{"formula": "1T-NbTe2", "sg": "No. 164", "xc": "r2SCAN+rVV10", "volume per atom [Å³ per atom]": 27, "expt.": "NbTe2 (C2/m): volume = 26.20 Å³/atom (diffraction)"}